| Crystal | Symmetry | System | Method | Remark | Result | experiment |
|---|---|---|---|---|---|---|
| TaNi$_{3}$ | Pmmn | (1 0 0) face, film thickness 4.3 Å | EAM (force field) | - | surface energy per unit area 2.08 J m-2 | - |
| zinc-blende CdTe | - | (1 1 0) face, film thickness 11.7 Å | DFT-PBE | - | surface energy per unit area 0.21 J m-2 | - |
| Cd$_{3}$ZnS$_{2}$Se$_{2}$ | Cm | (0 1 0) face, film thickness 8.4 Å | DFT (LDA) | - | conduction band minimum below the vacuum level 4.50 eV | - |
| V6SnSi | Pm-3 | - | DFT-PBEsol | - | atomic volume 13.7 Å³/atom | - |
| MnBi | P6$_{3}$/mmc | - | PET-OMat-S (machine-learned potential) | - | atomic volume 23.2 Å³/atom | volume = 24.50 Å³/atom (diffraction) |
| chalcopyrite-type CuPN$_{2}$ | - | (1 1 0) face, film thickness 6.2 Å | PBE+D4 | - | VBM depth below vacuum 5.58 eV | - |
| LaAsTe | Pnma | neutral La interstitial, simulation box of 24 atoms | DFT-PBEsol | - | largest atomic shift in the host crystal 1.883 Å | - |
| RhAl$_{3}$ | P4/mmm | - | DFT-r2SCAN | doubtful: it includes the strain energy of another functional's geometry | heat of formation -0.53 eV atom⁻¹ | - |
| Ti$_{3}$Nb$_{2}$Ru$_{5}$ | P2/m | - | AM05+SOC | - | theoretical band gap 0.00 eV | - |
| InBNSb | P3m1 | (11$\bar{2}$0) face, film thickness 3.6 Å | rev-vdW-DF2 | - | conduction band minimum below the vacuum level 4.07 eV | - |
| K$_{2}$NaAlAs$_{2}$ | Ibam | (0 1 0) face, film thickness 7.6 Å | DFT-PBE | - | conduction band minimum below the vacuum level 1.35 eV | - |
| C | Fd-3m | P substituting for C, 1 in 54 | DFT (LDA) | - | substitutional energy 6.44 eV | - |